formula  symmetry  system  functional  remark  result  experiment
GaAl  Cmmm  -  PBEsol  -  V/N 17.1 Å³ per atom  -
B2 TiRu  Pm-3m  -  TPSS  -  electronic density of states near the Fermi level (within about 0.2 eV) 0.246 states/eV per atom; Fermi velocity averaged over the Fermi surface 7.160 10⁵ m/s  -
ZrSi$_5$C$_6$  R3, rhombohedral  -  GFN1-xTB (tight binding)  doubtful  harmonic mean of the directional hole effective masses 3.606 mₑ  -
NbSi$_5$C$_3$Ge$_3$  P3m1, trigonal  -  PBEsol  -  D$_{calc}$ 4.677 g/cc; nearest-neighbor distance averaged over all atoms 2.152 Å; lattice parameter a 2.994 Å; length of lattice vector c 22.27 Å; mean distance d$_{avg}$ of the 10 nearest atoms from the Nb site 2.888 Å  -
KNaSbNbO$_6$  F-43m, cubic  +3% biaxial strain in the (110) plane  HSE06@PBE  -  calculated bandgap 3.57 eV  -
Li9P2N  R-3m  +3% biaxial strain in the (10-10) plane, other dimensions held  PBEsol  doubtful  ε(0) 12.3  -
CoCuSnBi  P3m1, trigonal  -  PET-OMat-S (machine-learned potential)  -  wavenumber of the lowest-lying optical phonon at the Brillouin zone centre (negative if imaginary) 106.4 cm⁻¹  -
Co$_4$NiSi$_{10}$  C2/m, monoclinic  -0.8% uniaxial strain along [001]  PBE  -  electronic density of states near the Fermi level (within about 0.4 eV) 0.289 states/eV per atom; E(ε) − E(0) 0.332 meV atom⁻¹; axial stress under uniaxial loading (tensile positive) -1.143 GPa  -
In$_6$Se$_7$  P2$_1$/m, monoclinic  -1.6% uniaxial strain along [010]  r2SCAN  -  E(ε) − E(0) 1.434 meV atom⁻¹; axial stress under uniaxial loading (tensile positive) -1.071 GPa  -
Ni$_4$AuCuSn$_2$  R-3m, rhombohedral  +1.5% biaxial strain in the (0001) plane  PBEsol  -  V/N 13.8 Å³ per atom  -
simple cubic antimony  -  -  r2SCAN  -  lattice parameter a 3.094 Å; D$_{calc}$ 6.826 g/cc; nearest-neighbor distance averaged over all atoms 3.094 Å  a = 3.16 Å (diffraction); Sb (antimony, A7 (arsenic type), R-3m): density 6.7 g/cm³
L10 FePt  P4/mmm  +1% biaxial strain in the (001) plane  SevenNet-0 (machine-learned potential)  -  wavenumber of the lowest-lying optical phonon at the Brillouin zone centre (negative if imaginary) 100.7 cm⁻¹  -
TiPtPd$_2$Ge$_2$  P2/m, monoclinic  -  PBE  -  E$_{form}$ -0.44 eV atom⁻¹  -
MnFeNiO$_4$  Imma, orthorhombic  +1.6% uniaxial strain along [100]  LDA  -  calculated bandgap 0.00 eV  -
ZnPbSe2  P4mm  on the lattice of ZnPbS2  PBE  -  electronic density of states near the Fermi level (within about 0.2 eV) 0.231 states/eV per atom; Fermi velocity averaged over the Fermi surface 5.878 10⁵ m/s  -
AgCuAl$_2$  Pmm2, orthorhombic  +1.5% uniaxial strain along [001]  MACE-MPA-0 (machine-learned potential)  -  V/N 15.2 Å³ per atom  -
MgCo5O6  P3m1  at 8 GPa  PBE  -  net magnetization 1.20 μB/atom  -
elpasolite Cs$_2$KGaF$_6$  -  -  PBE  -  G$_{Hill}$ 16.73 GPa; VRH-averaged elastic modulus E 43.05 GPa; elastic stiffness coefficient c$_{11}$ 62.45 GPa; elastic stiffness coefficient c$_{12}$ 19.12 GPa; elastic stiffness coefficient c$_{44}$ 14.07 GPa  -
Zn$_2$NBr  P3m1, trigonal  -  PBE+rVV10L  doubtful: the gap is so narrow that the bands may be crossed or inverted  calculated lowest direct bandgap 0.030 eV  Zn2NBr (Pna21): band gap 3.28 eV
W$_3$MoSi$_8$  C2/m, monoclinic  -1.5% biaxial strain in the (010) plane  PBE  -  electronic density of states near the Fermi level (within about 0.4 eV) 0.109 states/eV per atom  -
NbMoSe2S2  P3m1  -1% uniaxial strain along [1-100]  PBE+D3(BJ)  -  mean transverse strain ε$_{trans}$ 0.175 %  -
TiSTe  -  sheet, +1.5% uniaxial strain in its plane, at right angles to a shortest lattice vector, other dimensions held  PBEsol  -  electronic density of states near the Fermi level (within about 0.2 eV) 0.297 states/eV per atom; E(ε) − E(0) 1.110 meV atom⁻¹; uniaxial stress (tension positive) 0.924 N/m  -
BiAlO$_3$  R-3c, rhombohedral  -  HSE06@PBE  -  calculated lowest direct bandgap 3.699 eV  -
NaZnP  P6$_3$mc, hexagonal  -  BLYP  -  harmonic mean of the directional hole effective masses 0.177 mₑ; G$_{Hill}$ 17.29 GPa; VRH-averaged elastic modulus E 44.00 GPa; elastic stiffness coefficient c$_{11}$ 98.36 GPa; elastic stiffness coefficient c$_{12}$ 25.14 GPa  -
SiGeC2  P-6m2  -2.25% biaxial strain in the (10-10) plane  LDA  -  V/N 13.7 Å³ per atom  -
CoNiB  Ima2, orthorhombic  -  PET-OMat-S (machine-learned potential)  -  G$_{Hill}$ 104.7 GPa; VRH-averaged elastic modulus E 276.5 GPa  -
Ga3Al2AsSb4  Imm2  +4.5% shear strain between [100] and [001]  PBE0  doubtful: the step to a band edge, which was taken from another method's bands, may not hold here  calculated lowest direct bandgap 1.486 eV  -
HfSnO$_4$  R-3m, rhombohedral  -  vdW-DF  doubtful: it includes the strain energy of another functional's geometry  E$_{form}$ -2.46 eV atom⁻¹  -
CoAuGeSi  Pmn2$_1$, orthorhombic  -2.4% biaxial strain in the (010) plane  PBE  -  electronic density of states near the Fermi level (within about 0.2 eV) 0.372 states/eV per atom  -
RuFeNiSi$_6$  Imm2, orthorhombic  -  MACE-MPA-0 (machine-learned potential)  -  G$_{Hill}$ 43.96 GPa; VRH-averaged elastic modulus E 120.5 GPa  -
LiMgHBr$_2$  P2/m, monoclinic  -  PBEsol  doubtful  harmonic mean of the directional hole effective masses 1.263 mₑ  -
WHf$_2$SiO$_8$  P3m1, trigonal  -  PBE  doubtful: it includes the strain energy of another functional's geometry  E$_{form}$ -2.68 eV atom⁻¹  -